DFT results

[DFT-LDA] rock-salt YSe [Fm-3m]: electronic density of states near the Fermi level (within about 0.4 eV) = 0.519 states/eV per atom
[r2SCAN+rVV10] Ti3AlC2 MAX phase, sodium at the titanium position (NaTi) (3-fold site), 1-in-24 replacement: electronic density of states near the Fermi level (within about 0.4 eV) = 0.352 states/eV per atom
[HSE06 hybrid DFT] WCr [Pm-3m, #221], (110) surface, 6.4 Å thick film (remark: doubtful: it includes the strain energy of another functional's geometry): surface energy = 4.00 J m⁻²
[PET-OMat-S (machine-learned potential)] Zr2CuGe4 [Cmcm]: mean atomic volume = 17.5 Å3/atom
[r2SCAN+D3(BJ)] NbMoS2Se2 [P-6m2, #187], neutral sulfur on the molybdenum site (SMo), simulation box of 24 atoms: electronic density of states near the Fermi level (within about 0.4 eV) = 0.506 states/eV per atom
[DFT-LDA] InVO4-V, germanium at the indium position (Ge_In), 1-in-4 replacement (remark: doubtful: it includes the strain energy of another functional's geometry): substitutional energy = 0.93 eV
[r2SCAN meta-GGA] SrCaSn2Te4 [P2/m, #10], gallium at the tin position (GaSn) (site 1 of 2), 1-in-8 replacement: substitutional energy = 0.76 eV
[DFT (PBEsol)] Ruddlesden-Popper SrSm2Al2O7: modulus of rigidity (Hill average) = 100.2 GPa, VRH Young's modulus = 252.7 GPa, C11 = 298.4 GPa, C12 = 100.4 GPa; vs experiment: shear modulus 109.1 GPa (polycrystal, sound velocity), Young's modulus 252.3 GPa (polycrystal, 94.8% dense, sound velocity)